Computed values

Task: estimate the DFT-r2SCAN result for TiScN2 (No. 12).
Answer: bulk modulus 250 GPa

Q: What does DFT-r2SCAN give for Fe2Si3 (No. 164)?
A: The bulk modulus is 226 GPa.

Task: estimate the DFT-r2SCAN result for W5Ta3 (No. 166).
Answer: bulk modulus 272 GPa

Task: estimate the r²SCAN+rVV10 result for YTlS2 (No. 166).
Answer: bulk modulus 53 GPa

Task: estimate the r²SCAN+U result for MnCaNaO4 (No. 63).
Answer: bulk modulus 80 GPa

Task: estimate the DFT-r2SCAN result for Ca2Ta2O7 (C2/m).
Answer: bulk modulus 97 GPa

Task: estimate the r²SCAN+rVV10 result for dimorphite (tetraarsenic trisulfide).
Answer: bulk modulus 12 GPa
As measured, it has a bulk modulus of 17 GPa (β, 298 K, isothermal).

Task: estimate the r²SCAN+D4 result for GaAl2Te3 (C2/m).
Answer: bulk modulus 20 GPa

Q: What does r²SCAN+rVV10 give for Pb2TlSe3 (No. 164)?
A: The bulk modulus is 49 GPa.

Task: estimate the DFT-r2SCAN result for α-B2O3 (P3121).
Answer: bulk modulus 52 GPa
In the lab, B2O3 (Cmc21) shows a bulk modulus of 169 GPa (powder, synchrotron X-ray diffraction in a diamond anvil cell).

Q: What does r²SCAN+rVV10 give for MgPtGa4 (Cmcm)?
A: The bulk modulus is 90 GPa.

Task: estimate the r²SCAN+rVV10 result for alpha-pentatantalum trisilicide.
Answer: bulk modulus 229 GPa